{"formula": "Sc2O2S", "sg": "P-3m1", "case": "ε_biax = +3% in the (0001) plane", "xc": "r2SCAN meta-GGA", "volume per atom [A^3/atom]": 14, "observed": "unstrained Sc2O2S (P63/mmc): volume 13.43 Å³/atom (diffraction)"}